DFT results

compound  symmetry  observed  method  remark  result
Sr2CoFeO6  I4/mmm  -  HSE06  -  largest unsigned sphere-projected magnetic moment among iron sites 3.25 Bohr magnetons; largest unsigned sphere-projected magnetic moment among cobalt sites 2.64 Bohr magnetons; largest unsigned sphere-projected magnetic moment among oxygen sites 0.16 Bohr magnetons
tetragonal Rb2WI2Br4  I4/mmm  -  HSE06  -  largest unsigned sphere-projected magnetic moment among tungsten sites 1.33 Bohr magnetons
tetragonal KCuAsO4  I-4  -  HSE06  -  largest unsigned sphere-projected magnetic moment among copper sites 0.78 Bohr magnetons
triclinic V(SO4)F  P-1  -  HSE06  -  largest unsigned sphere-projected magnetic moment among vanadium sites 1.54 Bohr magnetons
triclinic Ba3Ti3O8  P-1  -  HSE06  -  largest unsigned sphere-projected magnetic moment among titanium sites 0.66 Bohr magnetons
cubic Rb2CrBr6  Fm-3m  -  HSE06  -  largest unsigned sphere-projected magnetic moment among chromium sites 2.89 Bohr magnetons
rhombohedral NiFe(BO3)2  R-3  -  HSE06  -  largest unsigned sphere-projected magnetic moment among iron sites 3.98 Bohr magnetons; largest unsigned sphere-projected magnetic moment among nickel sites 1.51 Bohr magnetons
monoclinic KCe2Br6  C2/m  -  HSE06  -  largest unsigned sphere-projected magnetic moment among cerium sites 1.29 Bohr magnetons
tetragonal Na5HgF8  I-4  -  HSE06  -  largest unsigned sphere-projected magnetic moment among mercury sites 0.34 Bohr magnetons; largest unsigned sphere-projected magnetic moment among fluorine sites 0.17 Bohr magnetons
monoclinic Sr3Co2TiO9  C2  -  HSE06  -  largest unsigned sphere-projected magnetic moment among cobalt sites 2.46 Bohr magnetons; largest unsigned sphere-projected magnetic moment among oxygen sites 0.17 Bohr magnetons
orthorhombic NaCo2CrF8  Cmmm  -  HSE06  -  largest unsigned sphere-projected magnetic moment among cobalt sites 2.65 Bohr magnetons; largest unsigned sphere-projected magnetic moment among chromium sites 2.42 Bohr magnetons
monoclinic Hf2Fe2Si2C  C2/m  -  HSE06  -  largest unsigned sphere-projected magnetic moment among iron sites 1.61 Bohr magnetons
Rb3CaCr2Br9  P-3m1  -  HSE06  -  largest unsigned sphere-projected magnetic moment among chromium sites 3.61 Bohr magnetons
hexagonal RbVI3  P63cm  ordered moment 1.44 μB (for V, neutron diffraction)  HSE06  -  largest unsigned sphere-projected magnetic moment among vanadium sites 2.67 Bohr magnetons
tetragonal PbCuF4  I4/mcm  -  HSE06  -  largest unsigned sphere-projected magnetic moment among copper sites 0.81 Bohr magnetons
monoclinic Fr2MnBr4  P21/m  -  HSE06  -  largest unsigned sphere-projected magnetic moment among manganese sites 4.40 Bohr magnetons
tetragonal CsAcMo2O7  P4/mmm  -  HSE06  -  largest unsigned sphere-projected magnetic moment among molybdenum sites 0.39 Bohr magnetons
rhombohedral Sb2(PO4)3  R-3  -  HSE06  -  largest unsigned sphere-projected magnetic moment among antimony sites 0.18 Bohr magnetons
orthorhombic Ti2O3F  Pmn21  -  HSE06  -  largest unsigned sphere-projected magnetic moment among titanium sites 0.49 Bohr magnetons
monoclinic CrSn(PO4)2  P21/m  -  HSE06  -  largest unsigned sphere-projected magnetic moment among chromium sites 3.11 Bohr magnetons
monoclinic CoVI6  C2/m  -  HSE06  -  largest unsigned sphere-projected magnetic moment among cobalt sites 2.60 Bohr magnetons; largest unsigned sphere-projected magnetic moment among vanadium sites 1.98 Bohr magnetons
monoclinic MgTiW(PO4)3  Cc  -  HSE06  -  largest unsigned sphere-projected magnetic moment among tungsten sites 0.90 Bohr magnetons; largest unsigned sphere-projected magnetic moment among titanium sites 0.69 Bohr magnetons
cubic Ra2MnMoO6  Fm-3m  -  HSE06  -  largest unsigned sphere-projected magnetic moment among manganese sites 4.29 Bohr magnetons
triclinic C6H14Cl5MoN2O2  P-1  -  HSE06  -  largest unsigned sphere-projected magnetic moment among molybdenum sites 0.40 Bohr magnetons
tetragonal PrPd2O4  I41/a  -  HSE06  4f moments left out  largest unsigned sphere-projected magnetic moment among palladium sites 0.33 Bohr magnetons
cubic Cs2NaYbI6  Fm-3m  -  HSE06  -  largest unsigned sphere-projected magnetic moment among ytterbium sites 0.96 Bohr magnetons
monoclinic Mg4NiO5  C2/m  -  HSE06  -  largest unsigned sphere-projected magnetic moment among nickel sites 1.71 Bohr magnetons
monoclinic SrMnSn2Br8  P2/m  -  HSE06  -  largest unsigned sphere-projected magnetic moment among manganese sites 4.57 Bohr magnetons
trigonal FeGaRuO6  P-31c  -  HSE06  -  largest unsigned sphere-projected magnetic moment among iron sites 4.05 Bohr magnetons; largest unsigned sphere-projected magnetic moment among ruthenium sites 1.16 Bohr magnetons
Sr3MgCoO6  C2/c  -  HSE06  -  largest unsigned sphere-projected magnetic moment among cobalt sites 1.06 Bohr magnetons
rhombohedral RhZr3S6  R-3  -  HSE06  -  largest unsigned sphere-projected magnetic moment among rhodium sites 0.87 Bohr magnetons
cubic Ra4Nb3VO12  Im-3m  -  HSE06  -  largest unsigned sphere-projected magnetic moment among vanadium sites 2.12 Bohr magnetons; largest unsigned sphere-projected magnetic moment among niobium sites 0.23 Bohr magnetons